Computed values

- monoclinic HfSiO$_4$ (C2, monoclinic): PBEsol calculated E$_g$ 4.92 eV; vs observed: HfSiO4 (amorphous): band gap = 6.0 eV
- orthorhombic TiZrBa$_2$O$_6$ (Pmm2, orthorhombic), ε_[001] = +1.5%, uniaxial: HSE06 calculated E$_g$ 3.90 eV; vs observed: unstrained TiZrBa2O6 (alloy, Pm-3m): band gap = 3.3 eV (diffuse reflectance)
- greenockite (CdS), ε_[11$\bar{2}$0] = -2.4%, uniaxial: GW (G0W0 from PBEsol) calculated E$_g$ 1.91 eV; vs observed: unstrained CdS (greenockite, P63mc): band gap = 2.4 eV
- cubic AlNaCs$_2$Cl$_6$ (Fm$\bar{3}$m, cubic): PBE0@PBE calculated E$_g$ 6.34 eV
- Bi3SbTe6 (R3m), -1.5% biaxial strain in the (0001) plane: HSE03 calculated E$_g$ 0.67 eV
- trigonal Ge$_2$SbGaS$_5$ (P3m1, trigonal): HSE06 calculated E$_g$ 0.60 eV
- hexagonal MoZrS$_4$ (P$\bar{6}$m2, hexagonal), ε_[11$\bar{2}$0] = +1.5%, uniaxial: GFN1-xTB (tight binding) calculated E$_g$ 0.41 eV
- PbSnS2 (Pmc21): TASK calculated E$_g$ 1.61 eV; vs observed: PbSnS2 (Pnma): optical gap = 1.05 eV
- trigonal GaInSb$_2$ (P3m1, trigonal), +1.5% shear, axes [11$\bar{2}$0] and [1$\bar{1}$00]: HSE06 (remark: doubtful: the step to a band edge, which was taken from another method's bands, may not hold here) calculated E$_g$ 0.00 eV; vs observed: unstrained Ga0.5In0.5Sb (alloy, F-43m): band gap = 0.43 eV
- trigonal Si$_2$SnGe (P31m, trigonal), -2% isotropic strain within the (0001) plane: PBE0 calculated E$_g$ 1.31 eV
- alpha-quartz SiO$_2$ (P3$_1$21, trigonal), pressure: 5 GPa: HSE06@PBE calculated E$_g$ 7.89 eV; vs observed: SiO2 (quartz, P3121) at ambient pressure: band gap = 9.0 eV (approximate)
- monoclinic Ni$_5$Co$_3$Si$_3$Ge (Pm, monoclinic), +1.12% shear, axes [001] and [100]: TPSS calculated E$_g$ 0.00 eV
- rhombohedral In$_5$Ba$_6$N (R$\bar{3}$c, rhombohedral): PBE calculated E$_g$ 0.00 eV
- Y2O2Te (I4/mmm): HSE06@PBE calculated E$_g$ 1.72 eV
- rutile-type ZrO$_2$: GLLB-SC calculated E$_g$ 6.61 eV; vs observed: ZrO2 (phase not stated): band gap = 5.8 eV (gate oxide)
- beta-GaS (P63/mmc), -2.25% biaxial strain in the (0001) plane, other dimensions held: LDA calculated E$_g$ 1.46 eV; vs observed: unstrained GaS (layered hexagonal, P63/mmc): band gap = 2.52 eV (photoconductivity spectroscopy)
- hexagonal HgCuNa (P$\bar{6}$m2, hexagonal): PBEsol calculated E$_g$ 0.00 eV
- hexagonal GaInY$_2$O$_6$ (P$\bar{6}$m2, hexagonal): LDA calculated E$_g$ 2.08 eV
- trigonal Ga$_6$P$_5$As (P3m1, trigonal): GW (G0W0 from PBE) calculated E$_g$ 1.95 eV
- monoclinic Zn$_2$GeSiN$_4$ (P2$_1$, monoclinic), +2.25% shear, axes [001] and [010]: HSE06@PBE calculated E$_g$ 4.16 eV
- trigonal Zn$_3$HgCd$_2$Se$_6$ (P3m1, trigonal): HSE06@PBE calculated E$_g$ 1.06 eV
- trigonal Na$_2$As$_2$SnS$_6$ (P$\bar{3}$, trigonal): GW (G0W0 from PBE) calculated E$_g$ 1.75 eV
- wurtzite ZnTe: r2SCAN calculated E$_g$ 1.67 eV; vs observed: ZnTe (P63mc): band gap = 2.3 eV (nanostructure, micro-photoluminescence of single nanowires at room temperature)
- tetragonal Cu$_4$Nb$_2$TiTa (P4mm, tetragonal): vdW-DF2 calculated E$_g$ 0.00 eV
- rhombohedral HgPbSe$_2$ (R3m, rhombohedral): HSE06@PBE calculated E$_g$ 1.15 eV
- trigonal In$_4$Se$_3$S (P3m1, trigonal), P3m1 chemical order, 17% hetero-pairs: r²SCANh calculated E$_g$ 1.26 eV
- orthorhombic MoW$_2$NbSe$_8$ (Imm2, orthorhombic): r2SCAN calculated E$_g$ 0.00 eV
- HfTi2Ta3N6 (Pmm2), +1.5% uniaxial strain along [001]: PW91 calculated E$_g$ 0.00 eV
- tetragonal SnPbBr$_4$ (P4/nmm, tetragonal): TASK calculated E$_g$ 2.29 eV
- zinc-blende CdTe (F$\bar{4}$3m, cubic), -1.2% isotropic strain within the (001) plane: B3LYP calculated E$_g$ 1.53 eV; vs observed: unstrained CdTe (F-43m): band gap = 1.45 eV (298 K)
- tetragonal ZrHfO$_4$ (I4$_1$/a, tetragonal): PBEsol calculated E$_g$ 4.23 eV
- monoclinic GePb$_2$O$_6$ (C2, monoclinic): HSE06@PBE calculated E$_g$ 1.28 eV